DFT results

1. Fr8ZrSnTe8 [Amm2]: HSE06 E_form -1.04 eV/atom
2. Co2Zn2AlSn [Amm2]: r2SCAN ρ 6.992 g/cm³, average nearest-neighbor distance 2.443 Å, lattice parameter a 4.253 Å, b lattice parameter 5.358 Å, c-axis length 8.220 Å, average distance from the Al site to its 6 nearest neighbors 2.529 Å
3. MnFe5Ga6 [Immm]: HSE03 (remark: not the ground state) theoretical band-gap energy 0.00 eV
4. In3S4 [Fd-3m], (001) biaxial strain, ε = -2%: PBEsol DOS within ~0.4 eV of EF 0.324 states/eV per atom, average in-plane normal stress (+ tensile, − compressive) -0.942 GPa
5. LiPAsN [I212121]: HSE06 (remark: doubtful: it includes the strain energy of another functional's geometry) E_form -0.35 eV/atom
6. BiFeO3 [P4mm], +3% uniaxial strain along [100]: rev-vdW-DF2 volume per atom 13.2 Å³/atom; vs observed: unstrained BiFeO3 (R3c): volume 12.36 Å³/atom (296 K, diffraction)
7. Pt9AuSn2 [P4/mmm], (001) biaxial strain, ε = +2%: PET-OMat-S (machine-learned potential) energy relative to the unstrained structure 4.724 meV per atom, average in-plane normal stress (+ tensile, − compressive) 2.159 GPa
8. MgCd2Sn2Te5 [R-3m]: HSE06 DOS within ~0.2 eV of EF 0.051 states/eV per atom
9. K2ZnSnSe4 [I-42m]: SevenNet-0 (machine-learned potential) elastic stiffness coefficient c44 4.68 GPa, ν (Hill average) 0.316, vL (polycrystal) 2.575 km s⁻¹, isotropic aggregate VS 1.335 km s⁻¹, ΘD (elastic) 145.1 K
10. Ba4SnBr10 [I4/m]: HSE06 volume per atom 37.0 Å³/atom
11. TaNb2MoC4 [P1], P1 order: r2SCAN+SOC theoretical band-gap energy 0.00 eV
12. Sr4TiRuO8 [Cmmm]: LAK total magnetic moment per atom 0.14 μB per atom
13. cotunnite (PbCl2) [Pnma]: GLLB-SC hole effective mass mh* harmonically averaged over directions 2.231 m₀
14. Ni8Al [I4/mmm]: PBEsol+SOC DOS within ~0.2 eV of EF 1.364 states/eV per atom, maximum site-projected spin moment 0.394 μB, magnitude of the largest atomic orbital magnetic moment 0.029 μB
15. Ta2IrNi8 [C2/m], (001) biaxial strain, ε = +0.75%: r2SCAN+rVV10 DOS within ~0.4 eV of EF 0.979 states/eV per atom
16. Au2Pb3 [P6_3/mmc]: r2SCAN volume per atom 27.1 Å³/atom
17. SnGeSi4 [Cm]: r2SCAN theoretical band-gap energy 0.52 eV
18. Ba2IrPdIn4 [Amm2]: PET-OMat-S (machine-learned potential) E_form -0.47 eV/atom
19. Se2S [P2_1]: HSE06+D3 lattice parameter a 4.372 Å, b lattice parameter 8.699 Å, c-axis length 4.695 Å, ρ 3.534 g/cm³, average nearest-neighbor distance 2.200 Å, interaxial angle β in the conventional cell 89.92 degrees
20. Cd2BiSbO6 [R-3]: PBEsol volume per atom 14.3 Å³/atom
21. Ti2PdAg [Fm-3m]: PET-OMat-S (machine-learned potential) min. optical phonon freq. at Γ (imag. as negative) 66.63 cm-1
22. GaAlBSb3 [Cm]: HSE06 theoretical band-gap energy 0.63 eV
23. LaRuMnSi2 [I-4m2]: PET-OMat-S (machine-learned potential) Hill shear modulus 69.49 GPa, aggregate Young's modulus Y (VRH) 173.4 GPa, elastic stiffness coefficient c11 205.7 GPa, elastic stiffness coefficient c12 80.79 GPa, elastic stiffness coefficient c13 80.49 GPa, elastic stiffness coefficient c33 149.6 GPa
24. TaWMo2S8 [P3m1]: HSE06+D3(BJ) volume per atom 17.1 Å³/atom
25. Cd2HgS3 [P3m1]: PET-OMAD-S (machine-learned potential) Hill shear modulus 16.07 GPa, aggregate Young's modulus Y (VRH) 44.25 GPa, elastic stiffness coefficient c11 87.05 GPa, elastic stiffness coefficient c12 48.90 GPa, elastic stiffness coefficient c13 43.48 GPa, elastic stiffness coefficient c33 91.84 GPa
26. MnZnB [Cmmm]: PBEsol (remark: without LO-TO splitting) highest Γ-point phonon frequency 928 cm-1
27. Ti3VO8 [Immm]: HSE06 volume per atom 10.1 Å³/atom
28. MnFe4Pt3Co4 [Pmmm]: MACE-MPA-0 (machine-learned potential) volume per atom 12.9 Å³/atom
29. TaIrNi2 [P4/mmm]: HSE06 (remark: without LO-TO splitting) highest Γ-point phonon frequency 245 cm-1
30. WSn3Se8 [P3m1]: LDA (remark: doubtful: it includes the strain energy of another functional's geometry) E_form -0.25 eV/atom
31. MnRu2Ga [R-3m], (10-10) biaxial strain, ε = +0.75%: HSE06 DOS within ~0.4 eV of EF 0.508 states/eV per atom, maximum site-projected spin moment 3.732 μB, energy relative to the unstrained structure 2.002 meV per atom, average in-plane normal stress (+ tensile, − compressive) 3.110 GPa
32. Fe4PtNi [Cmmm], (001) biaxial strain, ε = -0.8%: PBEsol theoretical band-gap energy 0.00 eV